Computed values

r2SCAN+rVV10 run on Sr₂PdZn (space group Amm2, orthorhombic) finished: crystal density = 5.00 g/cm^3, signed distance to the hull of all other phases (positive above) = 10 meV/atom, cohesive energy of the solid = 2.94 eV atom⁻¹, D(EF) = 0.53 per eV per atom
r2SCAN run on CaCu16Cd7Si8S32 (space group Cm), (11-1) surface finished: γ_surf = 0.60 J m⁻²
r2SCAN run on ThSi2-type USi₂ finished: E_f = -0.42 eV atom⁻¹ [experiment: formation enthalpy = -131 kJ/mol (direct-reaction calorimetry)]
GW (G0W0@r2SCAN) run on TlSmTe2 (space group R-3m), start: r²SCAN (remark: 4f levels left out) finished: computed energy band gap = 1.44 eV